Computed values

| formula | space group | functional | result | lab value |
|---|---|---|---|---|
| ThB4 | #127 | r2SCAN | D_calc 8.42 g/cm^3; ΔE vs. competing phases -137 meV/atom; energy of cohesion 6.79 eV per atom; density of states at the Fermi energy 0.21 per eV per atom | density = 8.54 g/cm³ (tetragonal), cohesive energy = 6.38 eV per atom (tetragonal, atomization energy from thermochemical data at 298 K) |
| epsilon-VO(PO4) | #9 | HSE06 | computed Eg (direct) 3.34 eV | - |
| ZrFe5Pt4 | P4/m | a learned potential, on a structure that the potential relaxed and DFT didn't | volume after relaxation with a machine-learning interatomic potential instead of DFT 14.15 Å³ per atom; MLIP formation energy (MLIP-relaxed structure, no DFT relaxation) -0.383 eV per atom; energy relative to competing phases from a machine-learning potential, on a geometry optimized with the potential but not with DFT 109 meV/atom | - |
| Na4SnSe4 | #114 | r2SCAN | cell volume per atom 27.0 Å³ per atom | - |
| CdZn(OH)4 | #7 | r2SCAN+D4 | D_calc 4.59 g/cm^3; ΔE vs. competing phases 34 meV/atom | - |
| Cs2PbMnCl6 | #225 | r2SCAN | total magnetic moment per atom 0.00 μB per atom | - |
| Ca2Pt2Zn | #15 | r2SCAN | total magnetic moment per atom 0.00 μB per atom | - |
| K2TeBr6 | P21/c | PBE | cell volume per atom 37.5 Å³ per atom | volume = 33.61 Å³/atom (diffraction) |
| Li2FeGeO4 | Cm | r2SCAN+U | computed Eg (direct) 2.16 eV | - |
| LiLaSn2 | #63 | r2SCAN | D_calc 6.28 g/cm^3; ΔE vs. competing phases -19 meV/atom; energy of cohesion 3.72 eV per atom; density of states at the Fermi energy 0.26 per eV per atom | - |
| Mn2Fe8C | #51 | r2SCAN | cell volume per atom 11.6 Å³ per atom | - |
| Sr3Ge2O7 | I4/mmm | PBE | G 83.6 GPa; Young's modulus E 207 GPa | - |
| Zr2NiSb4 | #115 | PBE | enthalpy of formation -0.50 eV per atom | - |
| orthorhombic BaI2 | - | r2SCAN | r2SCAN electronic dielectric constant 4.09 | - |
| Li4CdIrO6 | #5 | r2SCAN | D_calc 5.92 g/cm^3; ΔE vs. competing phases 60 meV/atom; energy of cohesion 4.19 eV per atom | - |
| HgO | #151 | r2SCAN+D4 | computed band gap 1.83 eV | HgO (Pnma): band gap = 1.9 eV (powder) |